r2SCAN+SOC gives ordered CuGe₂Sb₂.₅As₀.₅ (Cm) an atomic volume of 26.7 Å3/atom.
Experimentally, unstrained Li3N (P6/mmm) has a volume of 11.36 Å³/atom (diffraction). r2SCAN predicts that trilithium nitride (Pm3̄m) (-2% uniaxial deformation along [001]) has an atomic volume of 14.2 Å3/atom.